At the r2SCAN+U level, Cu5Li2Si4O14 [P-1] shows an integrated intensity of the strongest infrared band of 2169 km/mol per formula unit, a total IR intensity per unit volume of 59.74 km/mol per Å³, a fraction of the total IR intensity in the strongest line of 13 % and a frequency of the highest optical mode at q = 0 neglecting LO–TO splitting of 1015 cm⁻¹. At the r²SCAN level, the copper gallium aluminum selenide CuGaAl4Se8 [P-42m] shows an integrated intensity of the strongest infrared band of 1504 km/mol per formula unit, a total IR intensity per unit volume of 12.33 km/mol per Å³, a fraction of the total IR intensity in the strongest line of 37 % and a frequency of the highest optical mode at q = 0 neglecting LO–TO splitting of 423 cm⁻¹. According to r²SCAN, La2CoMnO6 [C2/m] has an integrated intensity of the strongest infrared band of 1431 km/mol per formula unit, a total IR intensity per unit volume of 87.73 km/mol per Å³, a fraction of the total IR intensity in the strongest line of 14 % and a frequency of the highest optical mode at q = 0 neglecting LO–TO splitting of 631 cm⁻¹. In experiments on La2CoMnO6 (P21/c), the highest zone-centre phonon is 646 cm⁻¹ (polycrystal, 300 K, Raman). At the r2SCAN+U level, melilite-type MnBa2Si2O7 shows an integrated intensity of the strongest infrared band of 1551 km/mol per formula unit, a total IR intensity per unit volume of 38.87 km/mol per Å³, a fraction of the total IR intensity in the strongest line of 21 % and a frequency of the highest optical mode at q = 0 neglecting LO–TO splitting of 989 cm⁻¹. According to r²SCAN, the zirconium tin oxide Zr3SnO8 [I-42m] has an integrated intensity of the strongest infrared band of 3505 km/mol per formula unit, a total IR intensity per unit volume of 98.62 km/mol per Å³, a fraction of the total IR intensity in the strongest line of 26 % and a frequency of the highest optical mode at q = 0 neglecting LO–TO splitting of 717 cm⁻¹. According to r2SCAN+rVV10, BaCaSn [Pnma] has an integrated intensity of the strongest infrared band of 143 km/mol per formula unit, a total IR intensity per unit volume of 6.79 km/mol per Å³, a fraction of the total IR intensity in the strongest line of 19 % and a frequency of the highest optical mode at q = 0 neglecting LO–TO splitting of 176 cm⁻¹. According to r2SCAN+rVV10, cubic perovskite MgAgF3 [Pm-3m] has an integrated intensity of the strongest infrared band of 497 km/mol per formula unit, a total IR intensity per unit volume of 20.14 km/mol per Å³, a fraction of the total IR intensity in the strongest line of 42 % and a frequency of the highest optical mode at q = 0 neglecting LO–TO splitting of 560 cm⁻¹. According to r2SCAN+U, the manganese fluoride Mn7F16 [C2/m] has an integrated intensity of the strongest infrared band of 713 km/mol per formula unit, a total IR intensity per unit volume of 20.32 km/mol per Å³, a fraction of the total IR intensity in the strongest line of 11 % and a frequency of the highest optical mode at q = 0 neglecting LO–TO splitting of 610 cm⁻¹. At the r²SCAN level, cubic perovskite potassium zinc fluoride shows an integrated intensity of the strongest infrared band of 486 km/mol per formula unit, a total IR intensity per unit volume of 15.53 km/mol per Å³, a fraction of the total IR intensity in the strongest line of 47 % and a frequency of the highest optical mode at q = 0 neglecting LO–TO splitting of 425 cm⁻¹. When it is measured, the highest zone-centre phonon is 408.1 cm⁻¹ (single crystal, infrared reflectivity at room temperature). According to r²SCAN, the barium zirconium oxide Ba6ZrO8 [Fm-3m] has an integrated intensity of the strongest infrared band of 4600 km/mol per formula unit, a total IR intensity per unit volume of 37.55 km/mol per Å³, a fraction of the total IR intensity in the strongest line of 39 % and a frequency of the highest optical mode at q = 0 neglecting LO–TO splitting of 544 cm⁻¹. At the r²SCAN level, Cs4P2Se9 [C2/c] shows an integrated intensity of the strongest infrared band of 578 km/mol per formula unit, a total IR intensity per unit volume of 3.51 km/mol per Å³, a fraction of the total IR intensity in the strongest line of 30 % and a frequency of the highest optical mode at q = 0 neglecting LO–TO splitting of 479 cm⁻¹.